Simulation summary

Task: estimate the PBEsol result for a neutral O vacancy (10-fold site) in SrPuO4 (R-3m) (24-atom cell, from the pure elements).
Answer: formation energy E<sub>f</sub> 0.41 eV

Task: estimate the SevenNet-0 (machine-learned potential) result for F incorporated on the O sublattice (site 2 of 4) in O<sub>8</sub>SnTi<sub>3</sub> (P2) (1 in 32).
Answer: energy of substitution -0.72 eV

Q: What does r2SCAN give for Al<sub>4</sub>As<sub>3</sub>B<sub>2</sub>N<sub>2</sub>P (P1)?
A: The mean atomic volume is 14.9 Å³/atom.

Q: What does HISS give for a two-dimensional (2D) nanosheet of ordered WS<sub>1.5</sub>Te<sub>0.5</sub> (C2/m) (2 layers)?
A: The m<sub>e</sub>* is 0.39 m₀.

Task: estimate the HSE06 result for the Au<sub>2</sub>PRbSe<sub>4</sub> (0 1 0) surface (I222) (8.0 Å film).
Answer: mean nearest-neighbour distance 2.452 angstrom, film thickness t from the outermost nuclear positions 7.116 angstrom and minimum atomic pair distance r<sub>min</sub> 2.224 angstrom

Q: What does HSE12 give for Ge incorporated on the Ti sublattice in Se<sub>4</sub>Ti<sub>3</sub> (P6<sub>3</sub>/m) (1 in 12)?
A: The density of states within about 0.4 eV of the Fermi energy is 0.286 states/eV per atom.

Task: estimate the PBEsol result for a neutral Fe-on-Sn antisite in Y3FeAl3Sn2 (P-62m) (27-atom cell).
Answer: density of states within about 0.4 eV of the Fermi energy 0.799 states/eV per atom, spin polarisation near the Fermi level 3.36 %, total magnetic moment per cell 0.108 μB and maximum local spin moment 1.691 μB

Task: estimate the r2SCAN result for a neutral Cu-on-In antisite in Au<sub>4</sub>Cu<sub>3</sub>In (C2/m) (32-atom cell, from the pure elements) (remark: doubtful).
Answer: formation energy E<sub>f</sub> 0.47 eV

As measured, Cd0.8Zn0.2Te (alloy, F-43m) has a band gap of 1.57 eV (300 K, optical transmission cut-on).
Task: estimate the HSE06 result for ordered Cd<sub>0.8</sub>Zn<sub>0.2</sub>Te (I-4).
Answer: calculated largest E<sub>g</sub> near the Fermi energy 1.606 eV and calculated ε(lowest unoccupied) − ε(highest occupied) 1.606 eV

Task: estimate the PET-MAD-S 1.6 (machine-learned potential) result for Ag<sub>2</sub>Al<sub>3</sub>CuY<sub>3</sub> (P-62m).
Answer: elastic modulus C<sub>44</sub> 58.74 GPa, largest normal-mode wavenumber at the simulation cell's Brillouin-zone center 279.8 cm^-1, E<sub>mix</sub> (ref. YAgAl and YCuAl, both P-62m) -11.72 meV/atom, Poisson's ratio (Voigt–Reuss–Hill average) 0.268, isotropic aggregate V<sub>P</sub> 4.844 km s⁻¹ and aggregate shear-wave velocity V<sub>S</sub> 2.727 km s⁻¹

Task: estimate the r2SCAN result for Al incorporated on the Ga sublattice (site 1 of 2) in Ga<sub>2</sub>Mg<sub>3</sub>N<sub>8</sub>Si<sub>3</sub> (P-4) (1 in 4).
Answer: a-axis length 4.506 angstrom, unit-cell parameter c 8.452 angstrom, avg. dopant–NN distance (4 neighbors) 1.885 angstrom and atomic volume change ΔΩ/Ω<sub>0</sub> -0.561 %

Q: What does PBEsol give for Ca3Al2Ge4 (C2/m)?
A: The enthalpy of formation is -0.52 eV atom⁻¹.